1. Na2RuONBr5 in Pnma, #62: r²SCAN+rVV10 magnetic moment 0.00 μB per atom
2. Fe31Pd32Si in I4/mmm, #139: r²SCAN shear modulus 71 GPa, Young's modulus 189 GPa
3. Ti2TaC3 in Pnma, #62, dilute Sn impurity: r²SCAN heat of solution of Sn 4.54 eV, heat of solution of Sn at saturation 4.54 eV, change of volume by one atom of Sn 3.9 Å³
4. InSe3 in P1, #1: HSE06 calculated band gap 1.45 eV
5. Mg2MnGa3 in Cmcm, (112) surface: r²SCAN adsorption energy of whole NH3 in r2SCAN -1.01 eV
6. Bi3InTa4O16 in P2, #3: r²SCAN+rVV10 volume 13.3 Å³ per atom
7. CoO2H in R-3m: r²SCAN density 5.03 g/cm³, energy above competing phases 8 meV/atom, cohesive energy 4.40 eV/atom; vs experiment: density = 4.6 g/cm³
8. defect chalcopyrite CdGa2Se4: r²SCAN+rVV10 bulk modulus 41 GPa; vs experiment: bulk modulus = 41.5 GPa (experimental value quoted from Grzechnik et al.)